Calculations on Co5PtNi4 in P3m1 with PET-OMat-S (machine-learned potential) yield a shear modulus (VRH average) of 90.88 GPa, a VRH Young's modulus of 235.9 GPa, an elastic constant C11 of 343.6 GPa, an elastic constant C12 of 144.3 GPa, an elastic constant C13 of 107.4 GPa and an elastic constant C33 of 345.2 GPa.
Calculations on SnSi5C6 in P3m1 (+2% strain along [0001], no Poisson relaxation) with PET-OMat-S (machine-learned potential) yield an energy relative to the unstrained structure of 6.503 meV/atom and a uniaxial stress (tension positive) of 8.449 GPa.
With GGA-PBE, we obtain for RuCoNiSi6 in P3m1 (-2.25% strain along [0001], no Poisson relaxation) a density of electronic states g(E) within roughly 0.2 eV on either side of the Fermi level of 0.357 states/eV per atom and a uniaxial stress (tension positive) of -6.312 GPa.
With MACE-MPA-0 (machine-learned potential), we obtain for rock-salt NbN a B0 of 335 GPa. When it is measured, the bulk modulus is 319 GPa (on a polycrystal).